{"formula": "cubic diamond (carbon)", "xc": "MACE-MPA-0 (machine-learned potential)", "bulk modulus [GPa]": 359, "lab value": "bulk modulus = 444.8 GPa (diamond, single crystal, 298 K, from measured c11 and c12, Brillouin scattering)"}
{"formula": "(10-10)-oriented dinickel germanide surface", "sg": "P63/mmc", "case": "14.0 Å thick", "xc": "PBE", "surface energy σ [J/m²]": 1.54}
{"formula": "Sr-122", "case": "(101)-oriented slab, thickness ≈ 8 Å", "xc": "PBE", "remark": "doubtful", "WF [eV]": 3.45}
{"formula": "(11-20)-oriented ordered PbSe0.5Te0.5 surface", "sg": "R-3m", "case": "8.8 Å thick", "xc": "PET-OMAD-S (machine-learned potential)", "surface energy σ [J/m²]": 0.32}
{"formula": "Hf2SSeTe2", "sg": "P3m1", "case": "P_S defect, 1 out of 4", "xc": "SevenNet-0 (machine-learned potential)", "remark": "doubtful: it includes the strain energy of another functional's geometry", "energy of substitution [eV]": 1.86}
{"formula": "molybdenum ditelluride", "sg": "P21/m", "case": "isolated sheet, thickness 1 layer", "xc": "PBE+D3(BJ)", "mean NN distance [Å]": 2.732, "vertical distance between the top and bottom atoms [Å]": 4.145, "cell parameter a [Å]": 3.384, "lattice constant b [Å]": 6.336}
{"formula": "(111)-oriented silicon surface", "case": "hydrogen-terminated film, 15.7 Å thick", "xc": "PBEsol", "calculated band-gap energy [eV]": 0.78, "lab value": "bulk Si (crystalline, Fd-3m): band gap = 1.1 eV"}
{"formula": "β-germanium nitride", "sg": "P63/m", "xc": "PBE0", "calculated largest gap near EF [eV]": 4.145, "calculated gap between the highest occupied and lowest unoccupied levels [eV]": 4.145}
{"formula": "Sn2GeCSi8", "sg": "Cm", "xc": "LDA", "remark": "doubtful: it includes the strain energy of another functional's geometry", "ΔE_mix vs. Cm SnGeSi4 and Cm SnCSi4 [meV per atom]": 30.40}
{"formula": "TaW2Mo2N5", "sg": "P-6m2", "case": "neutral Mo vacancy, 40-atom cell, from the pure elements", "xc": "PBE", "energy of formation [eV]": -0.71}
{"formula": "Ni3Sn2S2", "sg": "R-3m", "xc": "HSE06", "calculated band-gap energy [eV]": 0.00, "lab value": "band gap = 0 eV (metallic, no gap)"}
{"formula": "ThCr4Al8", "sg": "I4/mmm", "case": "neutral Th_Al defect (12-fold site), vs. pure elements, 26 atoms/cell", "xc": "PBEsol", "energy of formation [eV]": 2.02}
{"formula": "SnSi4Ge5", "sg": "Cm", "case": "Al substituting for Si (site 4 of 4), 1 in 12", "xc": "PBEsol", "energy of substitution [eV]": 0.22}
{"formula": "Ta2NbC3", "sg": "Immm", "xc": "PBEsol", "cell parameter a [Å]": 3.144, "lattice constant b [Å]": 4.437, "unit-cell parameter c [Å]": 9.433, "density ρ [g cm⁻³]": 12.39, "mean NN distance [Å]": 2.217, "minimum atomic pair distance r_min [Å]": 2.215}
{"formula": "Fe3NiSi2", "sg": "Amm2", "xc": "PET-OMat-S (machine-learned potential)", "bulk modulus [GPa]": 170}
{"formula": "cobalt(II) selenide", "sg": "P4/nmm", "xc": "LDA", "average electron speed at the Fermi level [10⁵ m/s]": 2.278}
{"formula": "Mg2ZnHgSeTe3", "sg": "Aem2", "xc": "MACE-MPA-0 (machine-learned potential)", "polycrystalline transverse sound velocity [km s⁻¹]": 1.719, "θD from the mean sound velocity [K]": 180.3}
{"formula": "ordered Ta0.25Nb0.75O2", "sg": "C2/m", "xc": "PBE", "heat of formation [eV per atom]": -2.57}
{"formula": "(110)-oriented fct CoPt surface", "case": "9.4 Å thick", "xc": "PBE", "density of states N(E) averaged over approximately EF ± 0.2 eV [states/eV per atom]": 1.373, "spin polarisation in the vicinity of the Fermi level [%]": -67.58, "maximum atom-resolved spin moment [Bohr magnetons]": 2.005}
{"formula": "In2AlAs2Sb", "sg": "P3m1", "xc": "PET-MAD-S 1.6+D3(BJ) (machine-learned potential)", "heat of formation [eV per atom]": -0.33}
{"formula": "Mg2SnSe3", "sg": "Immm", "case": "Bi substituting for Sn, 1 in 5", "xc": "LDA", "remark": "doubtful: it includes the strain energy of another functional's geometry", "energy of substitution [eV]": 1.32}
{"formula": "(10-10)-oriented CoPd surface", "sg": "P63/mmc", "case": "9.2 Å thick", "xc": "MACE-MPA-0 (machine-learned potential)", "surface energy σ [J/m²]": 1.47}
{"formula": "LuNbO4", "sg": "P2/c", "case": "neutral Lu vacancy, 24-atom cell", "xc": "WC", "total magnetization of the cell [Bohr magnetons]": 3, "maximum atom-resolved spin moment [Bohr magnetons]": 0.509}
{"formula": "orthorhombic tridymite (silica)", "sg": "C2221", "case": "(110) facet, 13.1 Å thick", "xc": "PBE", "conduction band minimum below the vacuum level [eV]": 4.71, "lab value": "SiO2 (amorphous): electron affinity = 0.9 eV (300 K, approximate)"}